DFT results

At the DFT-PBEsol level, ZrSi2 (space group Cmcm) (at 5 GPa) shows a volume of 16 Å³/atom. Experimentally, ZrSi2 (Cmcm) at ambient pressure has a volume of 16.79 Å³/atom (diffraction).

At the SevenNet-l3i5 (machine-learned potential) level, Ag2AlBO4 (space group I-4) shows an elastic modulus C44 of 48.15 GPa, a ν (Hill average) of 0.373, a longitudinal acoustic velocity (polycrystalline average) of 5.866 km s⁻¹, a polycrystalline transverse sound velocity of 2.641 km s⁻¹ and a Debye characteristic temperature from elastic data of 395.7 K.

At the HSEsol level, Re3VS6Se2 (space group P3m1) shows a largest local spin magnetic moment μ_spin of 1.192 μ_B.

According to DFT-r2SCAN, CaO (space group Pm-3m) (at 4 GPa) has a direction-averaged hole mass mh (harmonic mean) of 0.724 m0.

According to MACE-MPA-0 (machine-learned potential), Hf3O5 (space group C2/c) has an E_form of -3.3 eV atom⁻¹.

At the WC level, MgZrPdAg (space group F-43m) shows a volume of 18 Å³/atom.

According to DFT-PBEsol, Au7Pb (space group Fm-3m) (remark: doubtful) has a near-Fermi-level density of states (DOS, window half-width ≈ 0.2 eV) of 0.351 states/eV per atom, a modulus of rigidity (Hill average) of 13.43 GPa, an E_VRH of 39.06 GPa, a ν (Hill average) of 0.454, a longitudinal acoustic velocity (polycrystalline average) of 2.966 km s⁻¹ and a polycrystalline transverse sound velocity of 0.860 km s⁻¹.

According to GAM, LuScCu2Si2 (space group P-6m2) has a near-Fermi-level density of states (DOS, window half-width ≈ 0.4 eV) of 0.393 states/eV per atom.

At the MACE-MPA-0 (machine-learned potential) level, BaLi4Se3 (space group Cmcm) shows a volume of 22 Å³/atom.

At the SevenNet-0 (machine-learned potential) level, FeNi2Ag (space group P4/mmm) (remark: doubtful: it relaxed to a cell whose proportions differ from the given one's by over 8%) shows a volume of 13 Å³/atom.

At the DFT-r2SCAN level, SrCuO6I (space group P-31c) (-1% biaxial strain in the (0001) plane) shows a volume of 14 Å³/atom.

According to DFT-PBEsol, Mg2Be3Se4Te (space group Imm2) has an E_form of -0.8 eV atom⁻¹.

At the DFT-PBEsol level, Eu2BiSb2 (space group Immm) (at 1 GPa) shows a magnetization M of 2.7 Bohr magnetons per atom.

According to HISS, SrLaVO4 (space group Cmcm) has a largest local spin magnetic moment μ_spin of 1.595 μ_B.

At the DFT-r2SCAN level, Co6PdPt3Ni4 (space group P1) shows a density of 12.51 g/cc, a mean nearest-neighbour (NN) spacing of 2.532 angstrom, a lattice parameter a of 4.457 angstrom, a lattice parameter b of 6.788 angstrom, a lattice parameter c of 6.847 angstrom and an avg. NN distance at the Co site (12 neighbors) of 2.567 angstrom.

According to DFT (LDA), V2SSe3 (space group Pmm2) has a near-Fermi-level density of states (DOS, window half-width ≈ 0.4 eV) of 0.611 states/eV per atom, a spin polarisation of the electronic states near the Fermi level of -11.13 % and a largest local spin magnetic moment μ_spin of 0.786 μ_B.

According to DFT-r2SCAN, LaPtAu2 (space group C2/c) has a lattice parameter a of 5.343 angstrom, a lattice parameter b of 13.76 angstrom, a lattice parameter c of 5.351 angstrom, a density of 13.95 g/cc, a mean nearest-neighbour (NN) spacing of 2.821 angstrom and a ∠(a, c) of the conventional cell of 118.3 °.

At the r2SCAN+SOC level, V7Rh (space group Im-3m) shows a near-Fermi-level density of states (DOS, window half-width ≈ 0.2 eV) of 1.204 states/eV per atom.

At the mBEEF level, LiPd2Sb (space group Fm-3m) (on the lattice of YPd2Sb) shows a near-Fermi-level density of states (DOS, window half-width ≈ 0.2 eV) of 0.481 states/eV per atom and a mean Fermi velocity ⟨vF⟩ of 6.816 10⁵ m/s.

At the DFT-PBEsol level, ordered In0.5Al0.5S (space group Cm) shows a direction-averaged hole mass mh (harmonic mean) of 0.305 m0, a modulus of rigidity (Hill average) of 16.21 GPa, an E_VRH of 40.00 GPa, a ν (Hill average) of 0.234 and a longitudinal acoustic velocity (polycrystalline average) of 3.575 km s⁻¹.

At the vdW-DF3-opt1 level, C8O4Te2 (space group Pnnm) (+2% biaxial strain in the (001) plane) shows a theoretical direct gap Eg,dir of 0.917 eV.

According to DFT-PBEsol, AgIn5 (space group I4/mcm) has a volume of 24 Å³/atom.

According to SevenNet-l3i5 (machine-learned potential), GdAlH6 (space group R-3m) (remark: without LO-TO splitting) has a highest phonon wavenumber at q = 0 (without LO–TO splitting) of 1672 cm-1.

At the WC level, Sr2MgSe3 (space group Immm) (remark: doubtful: it includes the strain energy of another functional's geometry) shows an E_form of -1.9 eV atom⁻¹.

At the DFT-PBEsol level, GaAl5P6 (space group P31m) (+0.5% uniaxial strain along [11-20]) shows an εs of 11.

At the MGGAC level, Rh5TlAl4 (space group P4/mmm) shows a near-Fermi-level density of states (DOS, window half-width ≈ 0.2 eV) of 0.255 states/eV per atom.

At the rev-vdW-DF2 level, MoReTe4 (space group P-6m2) (at 4 GPa) shows a volume of 23 Å³/atom.

According to DFT-HSE06, LaAu2AlO4 (space group C2/m) has an E_form of -2.0 eV atom⁻¹.

According to r2SCAN+SOC, ZrV2C2 (space group Immm) has a near-Fermi-level density of states (DOS, window half-width ≈ 0.2 eV) of 0.365 states/eV per atom.

According to PBEsol+SOC, UFe4Si4 (space group I4/m) (+2.4% biaxial strain in the (001) plane) (remark: not the ground state) has a near-Fermi-level density of states (DOS, window half-width ≈ 0.2 eV) of 1.246 states/eV per atom, a largest local spin magnetic moment μ_spin of 1.542 μ_B and a highest atom-resolved orbital moment mL in absolute value of 1.710 μ_B.

At the WC level, Ti3CrCN (space group Amm2) (spins up-up-down) shows a magnetization M of 0.0 Bohr magnetons per atom.

At the DFT-r2SCAN level, KCdCO3H (space group P-6m2) shows a volume of 13 Å³/atom.